DFT-PBE gives As<sub>2</sub>FeMnO<sub>6</sub> (space group Cm, monoclinic) a shortest distance from As to its first shell of neighbours of 1.841 Å and a longest distance from As to its first shell of neighbours of 1.872 Å.
PBEsol+U gives cubic O<sub>3</sub>SrTi (space group Pm-3m, cubic) (uniaxially strained by +1.5% along [001]) a calculated smallest direct gap of 2.445 eV. When unstrained O3SrTi (cubic perovskite, Pm-3m) is measured, the smallest direct gap is 3.75 eV.
DFT-PBE predicts that α-BiFeO<sub>3</sub> (biaxial ε<sub>∥</sub> = +1%, (0001) plane) has a volume of 13 Å³ per atom. As measured, unstrained BiFeO3 (R3c) has a volume of 12.36 Å³/atom (296 K, diffraction).
DFT-PBEsol gives O<sub>6</sub>PbSc<sub>2</sub>Zr (space group I-42m, tetragonal) a hole mass (harmonic mean over directions) of 1.352 m_e.
HSE06@PBE predicts that Ge<sub>3</sub>N<sub>8</sub>Si<sub>3</sub> (space group Pm, monoclinic) (-3% (001) biaxial strain, out-of-plane dimension fixed) has a calculated smallest direct gap of 5.084 eV.
vdW-DF-C09 predicts that a freestanding sheet of NbPtS<sub>4</sub> (+1.2% in-plane biaxial strain) has an energy relative to the unstrained cell of 2.020 meV/atom and a mean in-plane stress, positive in tension of 0.882 N/m.
DFT-PBEsol predicts that Pb<sub>4</sub>SSe<sub>2</sub>Te (space group C2/m, monoclinic) (under uniaxial strain of +2% in the [010] direction, other dimensions fixed) has a calculated smallest direct gap of 0.355 eV.
DFT (LDA) predicts that AlB<sub>3</sub>N<sub>4</sub> (space group P-4m2, tetragonal) (biaxial ε<sub>∥</sub> = +3%, (110) plane) has a volume of 7 Å³ per atom.
MACE-MPA-0 (machine-learned potential) predicts that InN<sub>5</sub>Sc<sub>4</sub> (space group R-3m, rhombohedral) has a bulk modulus of 183 GPa.
mBJ gives O<sub>6</sub>Pb<sub>2</sub>SnZr (space group Fm-3m, cubic) a mean electron effective mass of 0.34 electron masses.
DFT-PBEsol gives LiSi<sub>2</sub> (space group P-3m1, trigonal) a density of 1.942 g/cm³, a mean distance to the nearest neighbour of 2.493 Å, a lattice constant a of 3.795 Å and a mean distance from the Li site to its 6 nearest neighbours of 2.812 Å.
PET-MAD-S 1.6 (machine-learned potential) predicts that CdZn3S4 (space group P-43m) has a bulk modulus of 70 GPa.
SevenNet-l3i5 (machine-learned potential) gives BaPbAl4Te8 (space group P422) (remark: without LO-TO splitting) a highest zone-center phonon frequency of 350 cm⁻¹.
AM05 predicts that rock-salt YSb (space group Fm-3m) (on the lattice of YBi) has a bulk modulus of 52 GPa. In the lab, YSb (Fm-3m) shows a bulk modulus of 58 GPa (synchrotron powder X-ray diffraction under pressure).
PBE+D3 gives In2GaAlO6 (space group P-6m2) a mean electron effective mass of 0.23 electron masses.
DFT-PBEsol predicts that SnSi11 (space group C222) (at 6 GPa) has a volume of 15 Å³ per atom.
PBE+U predicts that CaNaO<sub>4</sub>V (space group Cmcm, orthorhombic) has a largest spin moment on one atom of 0.000 μB.
PBE0@PBE predicts that AlBNP (space group R3m, rhombohedral) has a calculated smallest direct gap of 3.127 eV.
r²SCAN+rVV10 gives ordered CdS0.25Se0.25Te0.5 (space group Pm) a volume of 25 Å³ per atom.
rVV10 gives SSeSn<sub>4</sub>Te<sub>2</sub> (space group Pm, monoclinic) a formation energy of -0.4 eV per atom.
DFT (LDA) predicts that Cd<sub>2</sub>SeTe (space group R3m, rhombohedral) has a bulk modulus of 53 GPa.
TPSS gives HfN<sub>3</sub>Ti<sub>2</sub> (space group I4/mmm, tetragonal) (biaxial ε<sub>∥</sub> = +1.2%, (100) plane) a density of states within about 0.2 eV of the Fermi level of 0.365 states/eV per atom.
DFT-PBE predicts that a freestanding sheet of In<sub>2</sub>Te<sub>3</sub> has a calculated band gap of 0.7 eV.
MACE-MPA-0 (machine-learned potential) gives CdO<sub>3</sub>Se (space group Pnma, orthorhombic) (shear strain of +1.12% between the [010] and [100] directions) an energy relative to the unstrained cell of 0.084 meV/atom and a shear stress of 0.167 GPa.